C14 HfAl2 by vdW-DF2 -> energy of formation -0.4 eV per atom
B2 NiGa (Pm-3m) by PBE -> energy of formation -0.3 eV per atom [measured: formation enthalpy -89.81 kJ/mol, or -0.4654 eV/atom (powder, 298 K, direct synthesis calorimetry)]